Calculated properties

* MgCd2Zn3S3Se3 (P31m): PET-OMAD-S (machine-learned potential) average volume per atom 23.1 Å³/atom
* Y-Co-Ni compound YCo<sub>3</sub>Ni<sub>2</sub> (No. 65): PBEsol average volume per atom 13.1 Å³/atom
* In-Au-Sn compound In<sub>3</sub>AuSn (No. 8), (010) slab, 3.5 Å thick film: PBEsol near-Fermi-level density of states (DOS, window half-width ≈ 0.2 eV) 0.739 states/eV per atom
* Cd2SSe (R-3m): PBE (remark: doubtful) near-Fermi-level density of states (DOS, window half-width ≈ 0.4 eV) 0.130 states/eV per atom
* Sn<sub>2</sub>Si<sub>3</sub>GeN<sub>8</sub> (No. 6): PBEsol one-third of the trace of the high-frequency dielectric tensor 5.325, directionally averaged long-wavelength refractive index 2.308
* MgZn<sub>2</sub>O<sub>3</sub> (magnesium zinc oxide) (No. 36): HSE06@PBE computed widest gap in the density of states around E<sub>F</sub> 3.254 eV, computed highest occupied to lowest unoccupied eigenvalue gap 3.254 eV [experiment: MgZn2O3 (alloy, P63mc): band gap 3.99 eV (film, optical transmission)]
* In<sub>2</sub>B<sub>2</sub>AlSb<sub>5</sub> (No. 20): PBEsol average volume per atom 26.1 Å³/atom
* Mg-Li-Au compound Mg<sub>3</sub>Li<sub>2</sub>Au (No. 164), (10-10) slab, 16.1 Å thick film: PBEsol surface formation energy 0.91 J m-2
* HgCd<sub>2</sub>SeTe<sub>2</sub>(100) slab (No. 119), 4.6 Å thick film: MACE-MPA-0 (machine-learned potential) surface formation energy 0.13 J m-2
* VO (vanadium oxide) (No. 166), Mo substituting for vanadium (Mo<sub>V</sub>), 1-in-16 replacement: PBE computed widest gap in the density of states around E<sub>F</sub> 0.263 eV, computed highest occupied to lowest unoccupied eigenvalue gap 0.000 eV
* LuYO3 (P3m1), Zr substituting for Lu, under +1% of biaxial strain in the (0001) plane, 1 in 6: PBE (remark: doubtful: it includes the strain energy of another functional's geometry) energy of substitution 2.21 eV
* In<sub>3</sub>Ga<sub>3</sub>Se<sub>2</sub>STe<sub>3</sub>, 2D slab: PBEsol mean nearest-neighbour distance 2.578 angstrom, distance between the outermost atomic planes 5.260 angstrom, unit-cell edge length a 6.892 angstrom, avg. distance from Se to its 3 NNs 2.557 angstrom, avg. distance from S to its 3 NNs 2.425 angstrom
* VAsBr (P3m1), sheet, 3 layers: LDA near-Fermi-level density of states (DOS, window half-width ≈ 0.2 eV) 1.004 states/eV per atom, spin polarization around the Fermi energy 2.39 %, maximum spin magnetic moment on a single atom 0.134 μB
* Al2NP (R3m), neutral N vacancy, 28-atom cell: mBJ (remark: doubtful) total spin magnetic moment of the cell 1 μB
* ordered ScAl<sub>1.5</sub>Ga<sub>0.5</sub> (No. 166): r2SCAN near-Fermi-level density of states (DOS, window half-width ≈ 0.4 eV) 0.481 states/eV per atom, energy relative to the composition-weighted average of ScAl<sub>2</sub> and ScGa<sub>2</sub> in their Fd-3m forms -17.38 meV atom⁻¹
* ordered In<sub>0.75</sub>Ga<sub>0.25</sub>Se (No. 156), Si substituting for In (Si<sub>In</sub>) (site 3 of 3), 16.7% Si substitution: r2SCAN+D3(BJ) unit-cell edge length a 3.946 angstrom, lattice constant c 16.47 angstrom, ⟨d<sub>NN</sub>⟩ (dopant site, 4-fold coordination) 2.475 angstrom, relative change in mean atomic volume -2.019 %